[DFT (r2SCAN)] FeLi₂O₃ (C2/m): ΔH_f = -1.86 eV atom⁻¹
[DFT (r2SCAN)] BeGeP2 (P-4m2): V/N = 17.5 A^3/atom
[DFT (r2SCAN)] PoTb (P6̄m2): V/N = 31.9 A^3/atom [lab value: PoTb (Fm-3m): volume 30.58 Å³/atom (diffraction)]
[r²SCAN+rVV10, from the Fermi surface] YCoC (P42/mmc): ⟨ħω_p⟩ = 2.31 eV
[DFT-PBEsol] Al₂CoZr₆ (P6̄2m): ΔH_f = -0.35 eV atom⁻¹
[r²SCAN+D4, averaged at 300 K] GaGe3As (R-3m): direction-averaged hole mass = 0.30 mₑ
[DD-r²SCANH with spin-orbit coupling] Cs3BiBr6 (P42/m): offset of the lowest direct gap above the band gap computed with DD-r²SCANH = 0.09 eV
[DFT (r2SCAN)] BiO₄Ta (P2/c): mass per unit volume = 9.43 g/cm3, E_coh = 6.00 eV atom⁻¹ [lab value: BiO4Ta (phase not stated): density 9.149 g/cm³ (from XRD lattice parameters)]
[r²SCAN+rVV10] ClDyO (P4/nmm) (remark: 4f levels left out): theoretical energy band gap = 5.49 eV [lab value: optical gap 5.72 eV (tetragonal PbFCl-type, powder, diffuse reflectance spectroscopy)]
[r²SCAN+rVV10] BrCsI₆Rb₂ (C2/m): mass per unit volume = 4.29 g/cm3, energy relative to the most stable decomposition products = 62 meV atom⁻¹, E_coh = 2.34 eV atom⁻¹
[r²SCAN+rVV10] Cl₇Nb₃Te (P3m1): ΔH_f = -1.53 eV atom⁻¹
[hybrid DFT (HSE06)] AsNaS₂ (Cc): theoretical minimum vertical gap between the valence and conduction bands = 2.19 eV [lab value: AsNaS2 (P21/c): band gap 2.23 eV]
[phonons alone in PBEsol, at 300 K] SiW (P2₁3): electron MFP at 300 K = 2.0 nm
[DFT (r2SCAN)] BiF₃ (P6₃/mmc): ΔH_f = -2.57 eV atom⁻¹ [lab value: BiF3 (phase not stated): formation enthalpy -211 kcal/mol (298 K)]
[r²SCAN+rVV10] AsF₆K (R3̄): theoretical energy band gap = 6.68 eV
[DFT (r2SCAN)] BrCsO₃ (R3m): mass per unit volume = 4.30 g/cm3, energy relative to the most stable decomposition products = 135 meV atom⁻¹, E_coh = 2.80 eV atom⁻¹
[DFT (r2SCAN)] Ba₁₅Be₄O₁₂Te₇ (R3̄m): ΔH_f = -2.56 eV atom⁻¹
[r²SCAN+rVV10] O₆WY₂ (P2₁2₁2₁): ΔH_f = -3.35 eV atom⁻¹ [lab value: O6WY2 (P2/c): formation enthalpy -2929 kJ/mol, or -3.373 eV/atom]
[DFT (r2SCAN)] InPt₃ (I4/mmm): minimum eigenvalue of the electron-phonon resistivity tensor ρ_e-ph at 300 K = 13.05 uOhm cm, ratio of the largest to the smallest principal resistivity = 1.72, Ziman resistivity ρ_e-ph at T = 77 K (r²SCAN) = 3.83 uOhm cm, phonon-limited temperature coefficient of resistivity α (r2SCAN, 300 K) = 0.343 % per K, τ_Drude (300 K, r2SCAN) = 9.5 fs, plasma energy ħω_p (r2SCAN) = 5.32 eV
[DFT (r2SCAN)] HLiPd (P4/mmm): mass per unit volume = 6.27 g/cm3, energy relative to the most stable decomposition products = 17 meV atom⁻¹, E_coh = 3.07 eV atom⁻¹, electronic DOS g(E_F) = 0.14 per eV per atom
[r²SCAN+rVV10] ILa₃Ru₄ (P6̄m2): net magnetic moment μ = 0.00 μB per atom
[DFT (r2SCAN)] Cu₄InMg (F4̄3m): V/N = 14.2 A^3/atom
[hybrid DFT (HSE06)] F₃NaPb (R3c): theoretical energy band gap = 5.73 eV
[r²SCAN+rVV10] CsSiH3 (P21/m): V/N = 20.4 A^3/atom